| Crystal | Space group | System | Functional | Remark | Result | observed |
|---|---|---|---|---|---|---|
| VHfO$_{4}$ | P$\bar{4}$m2 | - | PBE | - | largest spin moment on one atom 0.872 μB | - |
| cubic perovskite lanthanum cobaltite | - | - | WC | doubtful | largest spin moment on one atom 1.388 μB | - |
| MnSe | P63/mmc | - | PBE | - | largest spin moment on one atom 3.779 μB | - |
| VBiBr$_{6}$ | - | atomically thin sheet | PBE | - | largest spin moment on one atom 1.931 μB | - |
| Zn$_{4}$MnS$_{5}$ | P3m1 | shear strain of +1.5% between the [0001] and [1$\bar{1}$00] directions | PBE | - | largest spin moment on one atom 4.198 μB; energy relative to the unstrained cell 0.339 meV/atom; shear stress 0.351 GPa | - |
| H$_{4}$CoO$_{2}$BrCl | Cm | spin-polarized, FM | HSE06 | - | largest spin moment on one atom 2.707 μB | - |
| nickel bromide | P$\bar{3}$m1 | initially octahedrally coordinated, 1T | HSE03 | - | largest spin moment on one atom 1.582 μB | NiBr2 (R-3m): ordered moment = 2 μB (for Ni) |
| MnNi2 | I4/mmm | - | rev-vdW-DF2 | not the ground state; doubtful | largest spin moment on one atom 0.652 μB | - |
| Cr$_{2}$Te$_{2}$O$_{7}$ | Imma | - | r2SCAN | - | largest spin moment on one atom 3.840 μB | - |
| CrInO$_{3}$ | R3c | - | PBE | - | largest spin moment on one atom 2.419 μB | CrInO3 (Pnma): ordered moment = 2.5 μB (for Cr, at 1.5 K, by neutron diffraction, on a polycrystal) |
| LiCu2CrO3 | P42/mnm | - | r2SCAN | - | largest spin moment on one atom 3.300 μB | - |
| chromium(III) chloride | - | atomically thin sheet, biaxial strain ε$_{∥}$ = +3% | PBEsol | - | largest spin moment on one atom 2.856 μB; energy relative to the unstrained cell 9.282 meV/atom; mean in-plane stress, positive in tension 1.345 N/m | - |
| Mn$_{4}$Co$_{3}$HgO$_{12}$ | Im$\bar{3}$ | - | PBE+U | - | largest spin moment on one atom 3.770 μB | - |
| CrAuO$_{2}$ | C2/m | - | HSE06 | - | largest spin moment on one atom 2.874 μB | - |
| nickel oxide | R$\bar{3}$m | - | PBEsol | - | largest spin moment on one atom 1.300 μB | ordered moment = 2 μB (rhombohedral, for Ni, neutron diffraction) |
| NiPdLa$_{4}$O$_{8}$ | C2/m | - | HSE06 | not the ground state | largest spin moment on one atom 1.665 μB | - |
| SrV2P4O14 | P-1 | +1.5% uniaxial strain along [010] | PBEsol+U | - | largest spin moment on one atom 1.510 μB | - |
| LaNi4Al8 | I4/mmm | - | PBE | - | largest spin moment on one atom 0.000 μB | - |
| TiZrMn$_{2}$O$_{6}$ | R3 | +2.4% (0001) biaxial strain | RPBE | not the ground state | largest spin moment on one atom 4.367 μB | - |
| Ni$_{2}$K$_{14}$O$_{9}$ | P1 | - | r2SCAN | - | largest spin moment on one atom 1.630 μB | - |
| MnHfSr$_{2}$O$_{6}$ | P4/mmm | lattice parameters set to Sr$_{2}$TiMnO$_{6}$ values | PBEsol | - | largest spin moment on one atom 2.584 μB | - |
| GdNi2B2 | C2/c | - | PBE+U | - | largest spin moment on one atom 6.900 μB | - |
| Fe$_{3}$AlO$_{6}$ | R3 | - | HSE06 | - | largest spin moment on one atom 4.162 μB | - |
| Sn$_{11}$GaNi$_{12}$Zr$_{2}$ | P$\bar{6}$m2 | - | PBE | - | largest spin moment on one atom 0.160 μB | - |